Calculated properties

Formula, Space group, System, Functional, Remark, Result, lab value
RbNaTiO3(0 1 0) slab, C2/c, "outermost layer Rb, subsurface O, from the bulk band edges", r2SCAN, -, VBM depth below vacuum 4.3 eV, -
Sr2MgH6(01-11) slab, P-3m1, "outermost layer 2 H, subsurface H", r2SCAN, -, E_CBM − E_SS (lowest unoccupied surface state) 0.12 eV; mean in-plane tensile surface stress 0.4 N/m, -
RhGa3(1 0 0) slab, P42/mnm, "outermost layer a half-occupied layer of Ga, subsurface 2 Ga and Rh", r2SCAN, -, surface energy γ 1.1 J m-2, -
roterbärite (BiCuPdSe3), -, Va_Cu, DD-RSH-CAM, -, ε(0/-1) − E_v 0.01 eV; E_c − ε(0/-1) 1.02 eV, -
Ca3MgO4, Pmmm, "(010) surface, ending in CaMgO2 over Ca2O2, from the bulk band edges", r2SCAN, -, electron affinity 0.5 eV, -
Tl4Nb2S11(1 1 0) slab, P-1, "outermost layer TlS3, subsurface Tl, from the bulk band edges", HSE06, -, VBM depth below vacuum 5.3 eV, -
In4GeSb2Te, I-42m, "Va_Sb^{0}, under antimony-rich conditions", r²SCAN+rVV10, -, ΔE_f without atomic relaxation 2.76 eV, -
dhcp lanthanum(0001) slab, P63/mmc, "outermost layer La, subsurface La", r2SCAN, -, work function φ 3.2 eV, La (P63/mmc): work function = 3.5 eV (photoelectric measurement)
CoCu2Al7, P4/mnc, dilute Si dopant, r2SCAN, it replaces Al; with a chemical potential of -0.07 eV for the replaced atom, solution enthalpy referenced to the pure solute element 0.45 eV, -
CaAs2O6, P-31m, O_i, HSE06, -, ε(+1/0) − E_v 1.76 eV; E_c − ε(+1/0) 3.95 eV; ε(0/-2) − E_v 4.83 eV; E_c − ε(0/-2) 0.88 eV, -
Y4Ga2O9, P21/c, "Cr_Ga, crystallographic site 4e, x/a = 0.45, y/b = 0.17, z/c = 0.12", r²SCAN with HSE06 band edges, -, number of unpaired spins in charge state +3 0.00; number of unpaired spins in charge state +2 1; number of unpaired spins in charge state +1 2; number of unpaired spins in charge state 0 3; number of unpaired spins in charge state -1 4; number of unpaired spins in charge state -2 3, -
α-stannous oxide, -, Va_O–Ga_Sn complex, r2SCAN, -, ε(+1/-1) − E_v 0.31 eV, -
HP-clinoenstatite magnesium metasilicate, -, Al_Si, r²SCAN with HSE06 band edges, -, FWHM at 300 K of the luminescence from electron capture by a centre of charge 0 0.81 eV, -
AgIn3P2Se2, P-4m2, "H_i, in the growth regime where the defect forms most readily", r²SCAN+rVV10 with HSE06 band edges, -, defect formation energy E^f for a mid-gap Fermi level 1.25 eV, -
C12H8Ag2FeN8(0 0 1) slab, C2/c, "outermost layer a half-occupied layer of Ag, subsurface CH", r²SCAN+rVV10, -, mean in-plane tensile surface stress -0.1 N/m, -
hexagonal lanthanum(III) oxide, -, C_La, PBE0, C_La can rearrange into a lower defect, metastable ε(-1/-2) − E_v 4.85 eV, -
HgZnS2, P-4m2, Li on Zn's site, DD-RSH-CAM, -, ε(+1/-1) − E_v 0.37 eV; E_c − ε(+1/-1) 1.54 eV, -
rutile stannic oxide, P42/mnm, Cr_Sn, HSE06, further charges may be stable, PL band width W(300 K) for hole capture by the -1 state 0.62 eV, -
Pt2Se3S, P-3m1, -, HSE06, -, theoretical energy band gap of an isolated layer 2.04 eV, -
Cu0.492Rh0.508, Fm-3m, disordered solid solution, r2SCAN, -, V/N 13 Å^3/atom, -
Ca3Ga3Ge3O14(10-11) slab, P321, "outermost layer Ca, subsurface 2 O and, on the other side, outermost layer O, subsurface Ga", r2SCAN, -, mean specific surface energy 0.88 J m-2; isotropic part of the mean tensile surface stress 0.9 N/m, -
zinc-blende GeSi, -, In_Si, r²SCAN with HSE06 band edges, -, number of unpaired spins in charge state 0 1; number of unpaired spins in charge state -1 0.00, -
MgGeO3, Pbca, "Ge on Mg's site, site 8c at 0.15 0.12 0.16", HSE06, further charges may be stable, ε(+2/0) − E_v 3.57 eV; E_c − ε(+2/0) 1.42 eV, -
Mn2Fe3Ga3(0 1 0) slab, Pmmm, "outermost layer Fe2Ga2, subsurface Mn2FeGa and, on the other side, outermost layer Mn2FeGa, subsurface Fe2Ga2", r2SCAN, -, mean specific surface energy 1.67 J m-2; isotropic part of the mean tensile surface stress 2.1 N/m, -
NiFeGeO4, Fd-3m, disordered solid solution, r²SCAN+U, -, E_mix 4.5 meV atom⁻¹; enthalpic interaction parameter 0.062 eV per shared site; net magnetic spin moment μ_spin 0.00 μ_B/atom; crystal density 5.76 g cm⁻³; relative volume of mixing ΔV_mix/V_Vegard 0.0 %, -
CuMg2InS4, I-42m, F_S, r²SCAN with HSE06 band edges, -, number of unpaired spins in charge state +1 0.00; number of unpaired spins in charge state 0 1; number of unpaired spins in charge state -1 0.00, -
Y4PtS2(0 0 1) slab, Cmcm, "outermost layer a half-occupied layer of Y, subsurface S, Y and S", r2SCAN, -, work function φ 3.2 eV, -
MnPd7P2(1 0 3) slab, I4/mmm, "outermost layer Pd, subsurface Pd and Pd and, on the other side, outermost layer Pd, subsurface Pd, Pd and MnP2", r2SCAN, -, mean specific surface energy 1.31 J m-2; isotropic part of the mean tensile surface stress 1.3 N/m, -
strontium magnesium tungstate(0 0 1) slab, I4/m, "outermost layer Sr2O2, subsurface MgWO4, from the bulk band edges", HSE06, -, electron affinity 1.0 eV, -
polar orthorhombic zirconium oxide, -, Mg_i, r²SCAN with HSE06 band edges, further charges may be stable, zero-phonon line energy E_ZPL for capture of a hole by the defect with charge +1 4.56 eV; reorganization energy for hole capture by the q = +1 defect 1.09 eV; mean phonon energy E_ph for capture of a hole by the +1 charge state 58 meV; lower-bound Huang-Rhys factor for capture of a hole by the defect with charge +1 18.8; classical barrier ΔE_b for non-radiative hole capture in the +1 charge state 2.76 eV; vertical emission energy for radiative hole capture by the +1 state 3.47 eV, -
Sn(O0.75S0.25)2, P42/mnm, disordered solid solution, r2SCAN, "The cell didn't keep the structure that is given, since its atoms moved up to 1.2 Å from their sites, so its values are those of a distorted form", average Sn–O bond length 2.14 Å; average Sn–S bond length 2.48 Å, -
Mg2(BO3)F, Pnma, "Be on B's site, in the growth that favours it most", r²SCAN with HSE06 band edges, -, charge-state 0 formation energy (E_F at the VB maximum) 2.19 eV; charge-state -1 formation energy (E_F at the VB maximum) 4.05 eV, -